Computed values

triclinic PtTe5 [#2] by PET-OMat-S (machine-learned potential) (remark: doubtful) -> volume 30 Å³ per atom
rhombohedral AlB [#166] by r2SCAN -> volume 11 Å³ per atom
tetragonal Ti2TaSi2 [#127] by PBEsol -> volume 15 Å³ per atom
monoclinic ordered In2S2.5Te0.5 [#12] by PET-OMAD-S (machine-learned potential) -> volume 24 Å³ per atom
Te2Se [R3m], -2.4% biaxial strain in the (0001) plane by PET-OMAD-S+D3(BJ) (machine-learned potential) -> volume 26 Å³ per atom
CuAgCoBr4 [I-4], +3% uniaxial strain along [110] by r2SCAN -> volume 28 Å³ per atom
hexagonal iron(II) sulfide [#194] by HSE06 -> volume 13 Å³ per atom [observed: FeS (P-62c): volume = 15.10 Å³/atom (diffraction)]
Kr [Pm-3n], at 6 GPa by rVV10 -> volume 31 Å³ per atom
tetragonal ordered TiZrGe0.5Si0.5 [#99] by HSE06 -> volume 18 Å³ per atom
B33 HfNi [Cmcm] by PET-OMAD-S (machine-learned potential) -> volume 16 Å³ per atom
tetragonal ordered Cs0.5Rb0.5BrF [#107], at 3 GPa by r2SCAN -> volume 26 Å³ per atom
monoclinic LuFCl2 [#15], at 16 GPa by r2SCAN -> volume 16 Å³ per atom
tetragonal Pt3Si [#140] by PBEsol -> volume 14 Å³ per atom
Al3NAs2 [I-4m2], +1.5% biaxial strain in the (001) plane by PBEsol -> volume 18 Å³ per atom
rhombohedral Co2NiCu3Sn6 [#148], at 8 GPa by r2SCAN -> volume 17 Å³ per atom
trigonal zinc sulfide [#156], -1% biaxial strain in the (11-20) plane by r2SCAN -> volume 19 Å³ per atom [observed: unstrained ZnS (4-layer polytype, P63mc): volume = 19.81 Å³/atom (diffraction)]